When SbSeI (P6_3mc, hexagonal) is calculated with rev-vdW-DF2 (remark: without LO-TO splitting), the highest phonon wavenumber at q = 0 (without LO–TO splitting) is 196 cm⁻¹. In the lab, SbSeI (Pnma) shows a highest zone-centre phonon of 206 cm⁻¹ (film, Raman scattering).
When Ba2ZnAl (P4/mmm) is calculated with HSE (remark: without LO-TO splitting), the highest phonon wavenumber at q = 0 (without LO–TO splitting) is 165 cm⁻¹.
We ran r²SCAN on ordered Hf0.5Zr0.5Cu (P4mm, tetragonal) and found that its a-axis length is 3.273 Å, its length of lattice vector c is 6.345 Å, its crystal density is 9.696 g cm⁻³ and its mean nearest-neighbour distance is 2.693 Å.
We ran rVV10 on YClBr2 (C2/m) (+1.5% biaxial strain in the (001) plane) and found that its E_strain is 1.544 meV/atom and its mean in-plane stress (negative in compression) is 0.536 GPa.